{"formula": "YCo4B4", "sg": "P42/nmc", "case": "no spin", "xc": "r2SCAN", "ρ [g cm⁻³]": 7.12, "atomization energy per atom [eV/atom]": 5.72, "electronic DOS g(EF) [per eV per atom]": 0.612}
{"formula": "KCuP2S6", "sg": "P1, triclinic", "xc": "DD-r2SCANH with spin-orbit coupling", "DD-r2SCANH minimum direct gap minus fundamental gap [eV]": 0.04}
{"formula": "CsCl-type caesium fluoride", "sg": "Pm-3m, cubic", "xc": "PBE", "volume [Å^3/atom]": 25.4, "experimental value": "CsF (Fm-3m): volume 27.11 Å³/atom (diffraction)"}
{"formula": "MgMn2O4", "sg": "I41/amd", "xc": "r2SCAN", "ρ [g cm⁻³]": 4.33, "formation energy ΔEcp relative to the most competing phases [meV atom⁻¹]": -7, "atomization energy per atom [eV/atom]": 5.15}
{"formula": "iron dichloride", "sg": "C2/m, monoclinic", "xc": "r2SCAN+U", "calculated Eg (direct) [eV]": 2.70}
{"formula": "manganese metatitanate-II", "case": "start: HSE06", "xc": "DFT (HSE06)", "HSE06 starting-point band gap for G0W0 [eV]": 3.37}
{"formula": "Mn3Cr2N5", "sg": "Cmc21, orthorhombic", "xc": "r2SCAN+rVV10", "volume [Å^3/atom]": 11.2}
{"formula": "NaLuHf2O4F4", "sg": "I-42m, tetragonal", "xc": "HSE06", "calculated Eg (direct) [eV]": 6.97}
{"formula": "potassium molybdate(VI)", "sg": "C2/m, monoclinic", "xc": "an optimally tuned hybrid with spin-orbit coupling", "calculated energy gap [eV]": 7.46}
{"formula": "RbSc(SeO3)2", "sg": "P63mc, hexagonal", "xc": "r2SCAN", "calculated energy gap [eV]": 4.72, "experimental value": "optical gap 4.9 eV (298 K, UV-vis diffuse reflectance)"}
{"formula": "IrSeI", "sg": "P63mc", "xc": "r2SCAN+D4", "volume [Å^3/atom]": 24.9}
{"formula": "Mn3Cu3As2P", "sg": "P-62m", "xc": "r2SCAN", "magnetization M [μB/atom]": 0.55}
{"formula": "trirubidium phosphide", "sg": "P63/mmc, hexagonal", "xc": "PBE", "volume [Å^3/atom]": 42.2}
{"formula": "anhydrous beryllium sulfate", "sg": "P3121, trigonal", "xc": "G0W0 with the Bethe-Salpeter equation (from r2SCAN)", "remark": "estimated for the indirect exciton, with the direct one at 9.58 eV", "calculated optical band gap (G0W0-BSE) [eV]": 9.39}
{"formula": "LiMnTc2O6", "sg": "R3", "xc": "r2SCAN+U", "site magnetic moment (max.) [μB]": 3.88, "net magnetization [T]": 0.45, "absolute value of the spin polarization at EF [%]": 100}
{"formula": "LaTiF7", "sg": "Pmmn", "xc": "HSE06", "calculated energy gap [eV]": 6.13}